Calculated properties

Formula & Space group & Case & Method & Remark & Result & experimental value \\
\hline
ZrGe3O8 & C222 & - & GW (G0W0@PBE) & - & calculated min. direct gap 4.176 eV & - \\
Cu & Fm-3m & - & RPBE & - & compression modulus 123 GPa & bulk modulus = 137.3 GPa (fcc, 300 K, resonant ultrasound spectroscopy) \\
tetragonal Cd₂MgWO₆ & I4/m, no. 87 & - & r²SCAN & without LO-TO splitting & highest phonon wavenumber at q = 0 (without LO–TO splitting) 874 cm^-1 & - \\
YAl2 & Fd-3m & on the lattice of LuAl2 & rSCAN & - & calculated band gap E_g 0.00 eV & unstrained YAl2 (Fd-3m): band gap = 0 eV (a metal, no gap) \\
NiSi & Pmmn & -1.2% uniaxial strain along [010] & MACE-MPA-0 (machine-learned potential) & doubtful: it relaxed to a cell whose proportions differ from the given one's by over 8% & lowest optical phonon frequency at Γ (imaginary shown as negative) 155.3 cm^-1 & - \\
InAlO3 & Cm & - & SevenNet-l3i5 (machine-learned potential) & - & volume 11.8 Å^3/atom & - \\
InAlAsSb & R3m & - & PET-OMAD-S (machine-learned potential) & - & ΔH_f -0.18 eV atom⁻¹ & - \\
orthorhombic bismuth selenochloride & Pnma, no. 62 & +1.12% shear deformation between [010] and [001] & PBE+D3(BJ) & - & average nearest-neighbor distance 2.836 Å; shortest bond length from Cl to its first coordination sphere 2.939 Å; distance from chlorine to the furthest atom in its first coordination sphere 2.952 Å & - \\
trigonal MgCdZn₂O₄ & P3m1, no. 156 & - & MACE-MPA-0 (machine-learned potential) & - & arithmetic mean of the Voigt and Reuss shear moduli 32.41 GPa; Hill-averaged Young's modulus 88.54 GPa; elastic stiffness coefficient c11 152.6 GPa; elastic stiffness coefficient c12 85.06 GPa; elastic stiffness coefficient c13 84.14 GPa; elastic stiffness coefficient c33 181.9 GPa & - \\
rock-salt GaP & Fm-3m & - & GGA-PBE & - & volume 17.1 Å^3/atom & GaP (F-43m): volume = 20.24 Å³/atom (diffraction) \\
tetragonal MoZrN₂ & P4/mmm, no. 123 & constrained to the HfZrN₂ lattice & GGA-PBE & - & mean density of states in a window of roughly ±0.2 eV centred on E_F 0.752 states/eV per atom; mean Fermi speed 4.528 10⁵ m/s & - \\
AuCu3-type ThSn₃ & - & -2% biaxial strain parallel to (001) & rSCAN & doubtful & ΔE vs. the undeformed cell 3.798 meV per atom & - \\
CdMgGa4O8 & F-43m & - & MACE-MPA-0 (machine-learned potential) & - & ΔH_f -2.03 eV atom⁻¹ & - \\
trigonal Ga₆P₅As & P3m1, no. 156 & - & LDA & - & calculated min. direct gap 1.253 eV & - \\
monoclinic silver tetrachlorogallate & C2/m, no. 12 & - & PBE+D3(BJ) & - & electron band mass 0.49 m_e & - \\
cubic TiAl₁₂ & Im3̄, no. 204 & - & GGA-PBEsol & without LO-TO splitting & highest phonon wavenumber at q = 0 (without LO–TO splitting) 323 cm^-1 & - \\